DFT results

We ran G0W0@r2SCAN (with r2SCAN's spin-orbit coupling added) on Cd5Ga2Se8 [I-4m2] and found that its computed least direct gap by G0W0 with spin-orbit coupling is 1.94 eV and its computed excess of the least direct gap over the band gap by G0W0 with spin-orbit coupling is 0.00 eV.
We ran r2SCANh on YBi3Ta12O36 [Cm, No. 8] and found that its computed band gap is 4.27 eV.
We ran HSE on SnS2 [Fd-3m] and found that its computed least direct gap is 2.20 eV. In the lab, SnS2 (P-3m1) shows a smallest direct gap of 2.88 eV (optical measurement).
When InSnF3 [Cm, No. 8] is calculated with r2SCAN+rVV10, the volume is 19.2 Å³/atom.
We ran r²SCAN on Y2Cu3Al5 [Ibam] and found that its bulk modulus is 96 GPa.
When Ba2Mn(AsO4)2(10-2) [P2_1/c, No. 14] is calculated with r2SCAN+U (remark: perhaps lowered by a distortion), the surface energy is 0.71 J/m2.
When CaGa4O7 [C2/c, No. 15] is calculated with r²SCAN, the bulk modulus is 114 GPa.
When Mg2CoTa2O8 [C2/c, No. 15] is calculated with r2SCAN+U, the computed least direct gap is 3.72 eV.
When Ti2Ta2In [R-3m] is calculated with r²SCAN, the largest atomic moment is 0.64 μB, the magnetisation is 0.00 T, the size of the spin polarisation at Fermi level is 0.00 % and the lead of parallel spins over the best other order is -10 meV per magnetic atom.
We ran RPBE on Ruddlesden-Popper Sr3Mo2O7(001) [I4/mmm, No. 139] (slab: large) and found that its adsorption energy of H2O by RPBE is -0.69 eV, its adsorption energy of NH3 by RPBE is -0.44 eV and its adsorption energy of H2O less that of NH3 by RPBE is -0.252 eV.
We ran r²SCAN on Sr15CaSc32O64 [Fmm2, No. 42] and found that its energy of formation is -3.62 eV/atom.
We ran HSE on La8Ga7MoO24 [P-1, No. 2] and found that its largest atomic moment is 1.59 μB, its magnetisation is 0.07 T and its lead of parallel spins over the best other order is -1 meV per magnetic atom.